First-principles data

ordered PtSi0.25Ge0.75 (I4mm); PBE; cell volume per atom: 16.0 Å³ per atom
zinc blende cadmium monosulfide(110) (F-43m), 12.4 Å film; SCAN; E_vac − E_CBM: 4.42 eV [observed: CdS (P63mc): electron affinity 4.8 eV (single crystal, photoemission)]
O4RuW(100) (Cmmm), 13.6 Å film; PW91; average DOS within approximately ±0.2 eV of the Fermi level: 0.630 states/eV per atom
NbSi4C5 (Cm), B substituting for C (next to 4 Si), 1 in 25; PBEsol; substitution energy E_sub: 0.96 eV
AlB3Ga2P6 (Cm); PBE (remark: doubtful); static dielectric constant: 11.3
rock salt hafnium(IV) carbide (Fm-3m), titanium replacing hafnium, 1 in 16; TPSS; average DOS within approximately ±0.4 eV of the Fermi level: 0.142 states/eV per atom
Sb2Se3 (diantimony triselenide), iodine replacing selenium (site 1 of 3) in a sheet, 5.56% I; LDA (remark: doubtful); E_vac − E_CBM: 4.59 eV
Ga2AlAs3 (P3m1); PBE; cell length a: 4.072 Å; lattice parameter c: 9.967 Å; mass per unit volume: 4.540 g cm⁻³; mean distance to the closest neighbouring atom: 2.490 Å; min. internuclear distance: 2.485 Å
ordered CdS0.5Se0.5 (Cm); PBE; formation energy: -0.62 eV/atom
hexagonal Mn3Ga (P63/mmc); MACE-MPA-0 (machine-learned potential) (remark: not the ground state); formation energy: -0.07 eV/atom
delta′-niobium(III) nitride(10-10), 5.2 Å film; PBE; average DOS within approximately ±0.2 eV of the Fermi level: 0.782 states/eV per atom
H3Li2Na(10-10) (P-3m1), 10.5 Å film; LDA; E_vac − E_CBM: 1.09 eV
InLiO (Cmmm), neutral oxygen-site vacancy, under -0.8% of biaxial strain in the (110) plane (on the ordered crystal's own axes), 24-atom cell, from the pure elements; LDA; defect formation enthalpy ΔHf: 2.47 eV
ordered HgTe0.75Se0.25 (P-43m); r2SCAN+D3(BJ)-ATM; formation energy: -0.19 eV/atom
CSi3, (11-20) surface slab, about 8 Å thick, with Ge for the outermost Si; revPBE; average DOS within approximately ±0.2 eV of the Fermi level: 0.260 states/eV per atom
GeSc2SeTe3(010) (Imm2), 8.8 Å film; PBE; mean distance to the closest neighbouring atom: 2.724 Å; height difference between the highest and lowest nuclei in the film: 6.392 Å; min. internuclear distance: 2.586 Å
In3Mg(111) (Pm-3m), 5.4 Å film; PBE (remark: doubtful); average DOS within approximately ±0.2 eV of the Fermi level: 0.685 states/eV per atom
B2 nickel monoaluminide(110) (Pm-3m), 10.0 Å film; SevenNet-l3i5 (machine-learned potential); γ_surf: 1.50 J/m²
CaO6PbTi2 (Pmm2); SevenNet-0+D3(BJ) (machine-learned potential); formation energy: -2.82 eV/atom
AlAs3In2(100) (I-4m2), 6.4 Å film; HSE06@PBE; E_vac − E_CBM: 4.42 eV
SSeW (P3m1), 2D sheet, 1 layer; PET-MAD-S 1.6+D3(BJ) (machine-learned potential); formation energy: -0.72 eV/atom
CNTi2 (R-3m), neutral antisite carbon on the nitrogen sublattice, 28-atom cell; PBE; mean outward relaxation of the nearest neighbours around the defect: -0.007 Å; maximum atomic displacement in the host lattice: 0.012 Å
Co3NiSi8 (Pm-3m), neutral silicon-site vacancy, 24-atom cell, from the pure elements; PBEsol; defect formation enthalpy ΔHf: 2.72 eV
BiSbSTe2 (Pm); PBEsol (remark: doubtful: the gap is so narrow that the bands may be inverted); direction-averaged hole mass mh (harmonic mean): 0.105 m₀
Al3O6Sc (R3); PBEsol; mass per unit volume: 3.992 g cm⁻³; mean distance to the closest neighbouring atom: 1.887 Å; cell length a: 4.918 Å; lattice parameter c: 13.22 Å; average nearest-neighbor distance around Sc (CN = 6): 2.103 Å; average nearest-neighbor distance around Al (CN = 6): 1.930 Å
AlAs3GaIn(010) (Imm2), 6.2 Å film; PBE; theoretical energy band gap: 0.31 eV
Ni2AsBi (P-6m2), Pb substituting for Bi, 1 in 8; PBE; average DOS within approximately ±0.4 eV of the Fermi level: 0.593 states/eV per atom
Cu7Zn (P2/m), cadmium replacing copper (site 1 of 5), 1 in 28; r2SCAN; average DOS within approximately ±0.4 eV of the Fermi level: 0.288 states/eV per atom
Ni4AgZn5 (P4/mmm), Fe substituting for Ni (site 2 of 2), 25% Fe; WC; average DOS within approximately ±0.4 eV of the Fermi level: 0.456 states/eV per atom; degree of spin polarisation around EF: -21.87 %; total spin moment per cell: 2.201 μ_B; maximum local spin moment: 2.315 μ_B
Li8S3O (Pm-3m); HSE06+D3(BJ)-ATM; theoretical energy band gap: 4.08 eV
2H-WSe2 (P63/mmc), neutral Se vacancy, under +0.8% of biaxial strain in the (0001) plane, 24-atom cell, Se-rich; PBE+D3(BJ); defect formation enthalpy ΔHf: 3.34 eV
zinc blende ZnO, nitrogen replacing oxygen, 6.25% N; SCAN; total spin moment per cell: 0.985 μ_B; maximum local spin moment: 0.159 μ_B